Calculated properties

| formula | space group | system | theory | result | measured |
|---|---|---|---|---|---|
| N4Sc3Ti | Cmmm | neutral N self-interstitial, 32-atom cell, from the pure elements | MACE-MPA-0 (machine-learned potential) | E_f 2.98 eV | - |
| Te2W | P-6m2 | 2D form, 3 layers | r²SCAN | hole effective mass (harmonic mean over directions) 0.396 m_0 | - |
| Ir3Nb (10-10) surface | P6_3/mmc | 9.6 Å film | PBEsol | surface energy per unit area 3.23 J/m2 | - |
| Ca3Au4Sn | R-3m | Pt substituting for Au (14-fold site), 1 in 16 | LDA | near-Fermi-level density of states (DOS, window half-width ≈ 0.4 eV) 0.410 states/eV per atom | - |
| BaCu2GeS4 | P3_121 | - | HSE06 | calculated largest E_g near the Fermi energy 2.392 eV; calculated E_LUMO − E_HOMO 2.392 eV | band gap 2.49 eV (UV-vis diffuse reflectance) |
| MoS8V3 | P1 | N on the S site (site 5 of 8), 1 in 16 | PBEsol+DMFT | largest long-lived d-shell local moment in the paramagnetic state 0.591 μ_B; instantaneous d-shell moment (maximum over sites) 1.834 μ_B | - |
| Hf2Zr7 | P-62m | - | r2SCAN+SOC | near-Fermi-level density of states (DOS, window half-width ≈ 0.4 eV) 1.029 states/eV per atom | - |
| AgBa2Zn7 | P-4m2 | Au on the Zn site (site 3 of 5), 1 in 28 | optB88-vdW | near-Fermi-level density of states (DOS, window half-width ≈ 0.4 eV) 0.588 states/eV per atom | - |